Calculated properties

| Compound | Symmetry | System | Theory | Remark | Result | measured |
|---|---|---|---|---|---|---|
| orthorhombic ordered Mg0.875Zn0.125O | Pmmm | - | HSE06 | - | theoretical bandgap energy 5.7 eV | - |
| rhombohedral TaKO3 | R-3 | - | PET-OMAD-S (machine-learned potential) | without LO-TO splitting | highest Γ-point phonon frequency 761 cm^-1 | TaKO3 (Pm-3m): highest zone-centre phonon 546 cm⁻¹ (single crystal, 300 K, hyper-Raman scattering) |
| Mg3TaN3 | Cmcm | - | MACE-MPA-0 (machine-learned potential) | - | lowest q = 0 optical phonon frequency ν_opt (minus sign if imaginary) 50.40 cm^-1 | - |
| ZrScFePd | I4/mmm | - | HSE06 | doubtful | highest Γ-point phonon frequency of the simulation cell 241.2 cm^-1; Zr2FePd–Sc2FePd mixing energy (P4/mmm endmembers as reference) -68.58 meV/atom | - |
| Pb2CdSnSe4 | R3m | +1.6% uniaxial strain along [0001] | SCAN+rVV10 | - | theoretical bandgap energy 0.4 eV | - |
| tetragonal Ga2CdO4 | P-42m | (001) biaxial strain, ε = -1.2% | mBEEF | - | theoretical bandgap energy 2.1 eV | unstrained Ga2CdO4 (Fd-3m): band gap 3.5 eV (powder, diffuse reflectance) |
| Bi2O2S | P-3m1 | - | PBEsol | - | theoretical bandgap energy 1.6 eV | - |
| Pb3MgS2Se2 | R3m | - | LDA | - | theoretical bandgap energy 0.2 eV | - |
| orthorhombic GaPt2Ca2 | Immm | - | PET-MAD-S 1.6 (machine-learned potential) | - | formation energy per atom -1.0 eV atom⁻¹ | - |
| Cs5HBr4 | C2/m | - | SevenNet-l3i5 (machine-learned potential) | - | K_0 11 GPa | - |
| tetragonal SnV2 | I4/mmm | (100) biaxial strain, ε = +1% | r2SCAN+SOC | - | theoretical bandgap energy 0.0 eV | - |
| monoclinic AuAgPt2 | P2/m | - | r2SCAN | - | density of states N(E) averaged over approximately E_F ± 0.2 eV 0.442 states/eV per atom; mean magnitude of the group velocity on the Fermi surface 6.911 10⁵ m/s | - |